As measured, unstrained PtAl2 (Fm-3m) has a band gap of 0 eV (a metal, no gap).
Q: What does WC give for fluorite-type PtAl2 (space group Fm-3m) (+2.4% biaxial strain in the (110) plane, other dimensions held)?
A: The theoretical band-gap energy is 0.00 eV.

Task: estimate the HSE06 result for cubic Cu4IBr3 (space group P-43m) (remark: doubtful: it includes the strain energy of another functional's geometry).
Answer: mixing enthalpy with respect to F-43m CuBr and F-43m CuI 4.910 meV atom⁻¹

Q: What does PET-OMat-S (machine-learned potential) give for trigonal B2NP (space group P3m1) (+1.5% biaxial strain in the (0001) plane, other dimensions held)?
A: The E_strained − E_unstrained is 6.228 meV atom⁻¹ and the average in-plane stress (σ_xx + σ_yy)/2 (tensile > 0) is 7.229 GPa.

Measurements on AlN (F-43m) find a smallest direct gap of 5.93 eV (film, spectroscopic ellipsometry).
Q: What does HSE06@PBE give for AlN (space group F-43m)?
A: The theoretical minimum vertical band gap is 5.515 eV.